Computed values

CdBe3S3Se (space group Pmm2), +3% uniaxial strain along [100] by DFT (PBEsol) → theoretical band-gap energy 2.4 eV
LiNbO3-type TiMgO₃ (space group R3c), uniaxially strained by +2% along [112̄0], zero transverse strain by DFT-LDA → theoretical band-gap energy 3.4 eV [measured: unstrained TiMgO3 (geikielite, R-3): band gap 3.7 eV]
Co₂Ba₂OSe₂F₂ (space group I4/mmm) by HSE06 hybrid DFT (remark: doubtful) → theoretical band-gap energy 1.6 eV
Sn₃Si₂C₃ (space group Fmm2) by WC → theoretical band-gap energy 0.0 eV
Pb₃Cl₃I₂Br (space group R3) by HSE06 hybrid DFT → theoretical band-gap energy 3.4 eV
Al₂InScN₄ (space group P2/m), (001)-plane biaxial strain: +2%, cell clamped out of plane by OFR2 → theoretical band-gap energy 2.0 eV
SnGe5 (space group P3m1), at 1.5 GPa by HSE06 hybrid DFT → theoretical band-gap energy 0.0 eV
BaLaNO (space group R3m), +1% biaxial strain in the (10-10) plane by r2SCAN meta-GGA → theoretical band-gap energy 1.3 eV
Y₂LaSi₆ (space group R3̄m) by PBEsol+SOC → theoretical band-gap energy 0.0 eV
MgGeN2 (space group I-42d), -3.6% biaxial strain in the (110) plane, other dimensions held by DFT (PBEsol) → theoretical band-gap energy 3.0 eV [measured: MgGeN2 (Pna21): band gap 4.28 eV (film, optical transmittance)]
Ni₂ZnCa₂ (space group Immm), biaxial ε∥ = +0.8%, (100) plane by OFR2 → theoretical band-gap energy 0.0 eV
Nb₂Ge (space group P4/nmm) by r2SCAN+rVV10 → theoretical band-gap energy 0.0 eV [measured: Nb2Ge (phase not stated): band gap 0 eV (a metal, no gap)]
ordered Ge₀.₂₅Si₀.₇₅ (space group I4̄2d), [100] axis strained uniaxially by -1.5% by mBJ → theoretical band-gap energy 1.0 eV
GaBiSeO₆ (space group P312), using the BiGaTeO₆ cell parameters by HSE06 hybrid DFT → theoretical band-gap energy 2.9 eV
YPt5As (space group P4/mmm) by revTPSS → theoretical band-gap energy 0.0 eV
ZnPb₆S₂Se₅ (space group R3m) by PBE0 → theoretical band-gap energy 2.0 eV
SnO (space group Pmn2₁), applied [100]–[001] shear of +2.4% by HSE06 hybrid DFT → theoretical band-gap energy 2.1 eV [measured: unstrained SnO (P4/nmm): band gap 0.7 eV]
Ti₂ZrO (space group Imma) by HSE06 hybrid DFT → theoretical band-gap energy 0.0 eV
Ti₂Si₃C₅ (space group P3m1) by HSE06 hybrid DFT → theoretical band-gap energy 1.9 eV
Ru₃Nb₂Y (space group P4/mmm) by HSE06 hybrid DFT → theoretical band-gap energy 0.0 eV
Ba2NiCu (space group R3m) by HSE06 hybrid DFT → theoretical band-gap energy 0.0 eV
LuAuSSe (space group R-3m) by HSE06 hybrid DFT → theoretical band-gap energy 1.6 eV
CuLiH (space group P4/mmm), using the LiPdH cell parameters by optB88-vdW → theoretical band-gap energy 0.0 eV
TlMgRbF₄ (space group I4mm) by HSE06 hybrid DFT → theoretical band-gap energy 5.4 eV